{"compound": "CuAu-ordered CuInS2", "space_group": "P-4m2", "system": "under uniaxial strain of -2% in the [100] direction", "experimental value": "unstrained CuInS2 (I-42d): volume = 21.04 Å³/atom (diffraction)", "method": "PET-OMAD-S (machine-learned potential)", "volume [Å³ per atom]": 21}
{"compound": "ScAl2N3", "space_group": "P63mc", "method": "GGA-PBE", "volume [Å³ per atom]": 12}
{"compound": "TiRuP", "space_group": "P-62m", "method": "GGA-PBEsol", "volume [Å³ per atom]": 13}
{"compound": "Bi8Te9", "space_group": "R-3m", "experimental value": "volume = 34.02 Å³/atom (diffraction)", "method": "GFN1-xTB (tight binding)", "volume [Å³ per atom]": 31}